Simulation summary

| Crystal | Space group | experiment | Functional | Result |
|---|---|---|---|---|
| Al2SiO5 | Pm, No. 6 | Al2SiO5 (Pnma): band gap 9.1 eV (single crystal, XPS valence edge plus core-level electron energy loss onset) | HSE06 | theoretical least direct gap 6.17 eV; theoretical band gap with spin-orbit coupling 6.17 eV |
| Rb2Pt3USe6 | Fmmm, No. 69 | - | HSE06 | theoretical least direct gap 1.84 eV |
| MnTi2GeO6 | R3, No. 146 | - | HSE06 | theoretical least direct gap 2.46 eV |
| Sr2MnHfO6 | P4/mmm | - | r2SCAN+U | theoretical least direct gap 0.42 eV; theoretical band gap with spin-orbit coupling 0.43 eV |
| AlSiAs3 | Pnma, No. 62 | - | HSE06 | theoretical least direct gap 1.36 eV; theoretical band gap with spin-orbit coupling 0.45 eV |
| LiVCl2F4 | I4/mmm, No. 139 | - | HSE06 | theoretical least direct gap 2.29 eV; theoretical band gap with spin-orbit coupling 2.29 eV |
| LiBePO4 (lithium beryllium phosphate) | R3, No. 146 | - | HSE06 | theoretical least direct gap 8.40 eV; theoretical band gap with spin-orbit coupling 8.30 eV |
| Rb(H2Se)(SeH) | Cmc2_1, No. 36 | - | HSE06 | theoretical least direct gap 4.09 eV; theoretical band gap with spin-orbit coupling 3.98 eV |
| NaCuGaF6 | C2/c | - | r2SCAN+U | theoretical least direct gap 2.87 eV |
| orthorhombic strontium digermanide | - | - | HSE06 | theoretical least direct gap 1.04 eV; theoretical band gap with spin-orbit coupling 0.81 eV |
| SrFeIO6 | P312, No. 149 | - | HSE06 | theoretical least direct gap 3.46 eV; theoretical band gap with spin-orbit coupling 3.41 eV |
| CsCeP4O12 | P2_1, No. 4 | - | r2SCAN+U | theoretical least direct gap 2.07 eV |
| Lu3PO3 | C2/m, No. 12 | - | HSE06 | theoretical least direct gap 2.31 eV; theoretical band gap with spin-orbit coupling 1.93 eV |
| AgAuF5 | C2/c, No. 15 | - | HSE06 | theoretical least direct gap 2.62 eV; theoretical band gap with spin-orbit coupling 2.50 eV |
| RbLaPo2 | R-3m, No. 166 | - | r2SCAN+rVV10 | theoretical least direct gap 2.24 eV; theoretical band gap with spin-orbit coupling 1.03 eV |
| C12H15NO5 | P21 | - | HSE06 | theoretical least direct gap 3.54 eV; theoretical band gap with spin-orbit coupling 3.51 eV |